DFT results

| crystal | symmetry | system | method | result | measured |
|---|---|---|---|---|---|
| O9 Pb3 Ti2 Zr1 | Pmm2, No. 25 | - | PBEsol | lattice constant a 3.958 Å; lattice constant b 11.77 Å; lattice constant c 4.290 Å; density 7.915 g/cm³; mean distance to the nearest neighbour 2.017 Å | - |
| As2 Fe1 Rb1 Zr1 | I-4m2, No. 119 | ↑↓↑↓ spin stacking of (001) planes | PBEsol | lattice constant a 4.194 Å; lattice constant c 14.35 Å; density 5.034 g/cm³; mean distance to the nearest neighbour 2.785 Å | - |
| Br2 O5 Ru2 Sr3 | I4/mmm, No. 139 | biaxial ε_∥ = +1.5%, (001) plane | PBEsol | lattice constant a 4.022 Å; lattice constant c 24.73 Å; density 5.849 g/cm³; mean distance to the nearest neighbour 2.316 Å; shortest distance from Sr to its first shell of neighbours 2.515 Å; longest distance from Sr to its first shell of neighbours 2.931 Å | - |
| Hf3 O8 Zr1 | P-42m, No. 111 | - | PBE | lattice constant a 5.087 Å; lattice constant c 5.241 Å; density 9.238 g/cm³; mean distance to the nearest neighbour 2.063 Å; shortest distance from O to its first shell of neighbours 2.056 Å; longest distance from O to its first shell of neighbours 2.084 Å | - |
| O8 Ti1 V3 | P2/m, No. 10 | - | r2SCAN | lattice constant a 4.560 Å; lattice constant b 2.868 Å; lattice constant c 9.145 Å; density 4.563 g/cm³; mean distance to the nearest neighbour 1.907 Å; β of the conventional cell 90.37 ° | - |
| germanium monosulfide (GeS) | R3m, No. 160 | biaxial ε_∥ = -3%, (0001) plane | PBEsol | lattice constant a 3.646 Å; density 4.673 g/cm³; mean distance to the nearest neighbour 2.520 Å; shortest distance from S to its first shell of neighbours 2.520 Å | unstrained GeS (amorphous): density = 3.31 g/cm³ |
| In1 Ni2 Y2 | P4/mbm, No. 127 | - | PBE | lattice constant a 7.378 Å; lattice constant c 3.682 Å | - |
| BiSb3SeTe5 | Imm2 | +1.5% biaxial strain in the (001) plane | PBEsol | lattice constant a 4.432 Å; lattice constant b 6.341 Å; lattice constant c 21.79 Å; density 7.004 g/cm³; mean distance to the nearest neighbour 3.052 Å; shortest distance from Bi to its first shell of neighbours 3.116 Å | - |
| Co3 Ni2 Pd2 | R3m, No. 160 | biaxial ε_∥ = +1.6%, (0001) plane | PBE | lattice constant a 2.658 Å; lattice constant c 43.40 Å; density 9.517 g/cm³; mean distance to the nearest neighbour 2.541 Å; shortest distance from Pd to its first shell of neighbours 2.642 Å; longest distance from Pd to its first shell of neighbours 2.660 Å | - |
| nickel tungstate (NiWO4) | P2/c, No. 13 | - | r2SCAN | lattice constant a 4.586 Å; lattice constant b 5.663 Å; lattice constant c 4.920 Å; density 7.968 g/cm³; mean distance to the nearest neighbour 1.883 Å; β of the conventional cell 90.06 ° | a = 4.599, c = 4.907 Å (monoclinic wolframite, diffraction, on the paper's own axes) |
| Ag3 Cu3 Sn2 | Pmm2, No. 25 | biaxial ε_∥ = -0.75%, (100) plane | LDA | lattice constant a 4.509 Å; lattice constant b 5.672 Å; lattice constant c 4.853 Å; density 10.06 g/cm³; mean distance to the nearest neighbour 2.694 Å; shortest distance from Cu to its first shell of neighbours 2.663 Å | - |
| As1 Nb2 P1 | Pc, No. 7 | - | PBE | lattice constant a 4.821 Å; lattice constant b 4.820 Å; lattice constant c 6.272 Å; density 7.199 g/cm³; mean distance to the nearest neighbour 2.567 Å; β of the conventional cell 112.6 ° | - |
| As2 Ga3 P1 | P3m1, No. 156 | - | PBE | lattice constant a 4.005 Å; lattice constant c 9.810 Å; density 4.751 g/cm³; mean distance to the nearest neighbour 2.433 Å; shortest distance from Ga to its first shell of neighbours 2.388 Å; longest distance from Ga to its first shell of neighbours 2.486 Å | - |
| As3 In4 P1 | R3m, No. 160 | - | r2SCAN | lattice constant a 4.284 Å; lattice constant c 41.97 Å; density 5.340 g/cm³; mean distance to the nearest neighbour 2.610 Å | - |
| Mo1 Si1 | P2_13, No. 198 | - | r2SCAN | lattice constant a 4.860 Å; density 7.175 g/cm³; mean distance to the nearest neighbour 2.430 Å | - |
| Ag3V5P6 | I-43m | - | PBE | lattice constant a 10.13 Å | - |